Simulation summary

A 2D sheet of SnMg₂Se₆S was studied in HSE06@PBE (remark: doubtful), where its EA equals 4.29 eV.
Within PET-OMat-S (machine-learned potential), cubic SnMg₂ is found to have a frequency of the lowest Γ-point optical mode (negative values denote imaginary frequencies) of 174.4 cm-1.
trigonal Al₅GaP₃As₃ in No. 156 was studied in PET-OMat-S (machine-learned potential), where its Voigt–Reuss–Hill shear modulus equals 42.73 GPa, its modulus of elasticity (Hill average) equals 107.3 GPa, its single-crystal elastic constant C11 equals 135.2 GPa, its single-crystal elastic constant C12 equals 49.87 GPa, its single-crystal elastic constant C13 equals 33.55 GPa and its single-crystal elastic constant C33 equals 153.0 GPa.
Within DFT (PBE), rhombohedral YKS₂ in No. 166 (in the unit cell of KBiS₂) is found to have a mean nearest-neighbor separation of 2.933 Å and an average distance from the Y site to its 6 nearest neighbors of 2.810 Å.
Within DFT (LDA), orthorhombic ZnLiF₃ in No. 62 is found to have a frequency of the lowest Γ-point optical mode (negative values denote imaginary frequencies) of -83.60 cm-1.
Within SCAN, monoclinic SnAgIn₃ in No. 8 (remark: doubtful: it includes the strain energy of another functional's geometry) is found to have a heat of formation of 0.07 eV/atom.
monoclinic Mo₂Nb₂Se₅Te₃ in No. 6 (uniaxial [001] strain of -1.6%) was studied in PBE+D3(BJ), where its density of states within about 0.4 eV of the Fermi energy equals 0.418 states/eV per atom, its E_strained − E_unstrained equals 0.753 meV/atom and its uniaxial stress (+ tensile, − compressive) equals -0.773 GPa.
In2GaAlS6 in P-6m2 (at 2 GPa) was studied in DFT (PBEsol), where its dilatation ΔV/V equals -2.218 %.
Within DFT (r2SCAN), orthorhombic Ni₂CoSi₆ in No. 71 (uniaxial [010] strain of -1%) is found to have a density of states within about 0.2 eV of the Fermi energy of 0.127 states/eV per atom, an E_strained − E_unstrained of 0.486 meV/atom and a uniaxial stress (+ tensile, − compressive) of -1.359 GPa.
wurtzite CuCl (uniaxial [11̄00] strain of -0.8%) was studied in DFT (PBE), where its average lateral strain equals 0.302 %.
Within LAK, tetragonal Be₄HgTe₅ in No. 82 is found to have a calculated direct band gap of 2.601 eV.
Within Stillinger-Weber (force field), Cd3ZnSe2Te2 in Cm (-3% uniaxial strain along [001], other dimensions held) is found to have an E_strained − E_unstrained of 7.507 meV/atom and a uniaxial stress (+ tensile, − compressive) of -2.760 GPa.
M'-TaYO₄ in No. 13 (+3% (100) biaxial strain) was studied in DFT (PBEsol), where its lattice parameter along the a axis equals 5.003 Å, its b lattice parameter equals 5.585 Å, its cell length c equals 5.445 Å, its mass density equals 7.340 g/cm³, its mean nearest-neighbor separation equals 1.987 Å and its shortest center-to-vertex distance in the O coordination polyhedron equals 1.879 Å. When TaYO4 (M' monoclinic, P2/c) is measured, the density is 7.55 g/cm³ (lightly doped phosphor). When TaYO4 (P2/c) is measured, a = 5.109, c = 5.296 Å (powder, synchrotron X-ray diffraction, on the paper's own axes).
tetragonal SnTi₂Sr₃O₉ in No. 123 was studied in hybrid DFT (HSE06), where its calculated direct band gap equals 3.674 eV.
monoclinic SnSi₃O₈ in No. 12 (in the unit cell of GeSi₃O₈) was studied in DFT (r2SCAN), where its calculated E_g equals 5.27 eV.
Within DFT (PBEsol), tetragonal Ga₂LiNaTe₄ in No. 112 is found to have a heat of formation of -0.52 eV/atom.